compound; space group; functional; V/N [Å3/atom]; measured
ilmenite-type lithium niobate; R-3, rhombohedral; r2SCAN; 11.1; volume = 11.26 Å³/atom (diffraction)
tetragonal ordered Zn0.5Cd0.5S; P-4m2, tetragonal; MACE-MPA-0 (machine-learned potential); 23.0; -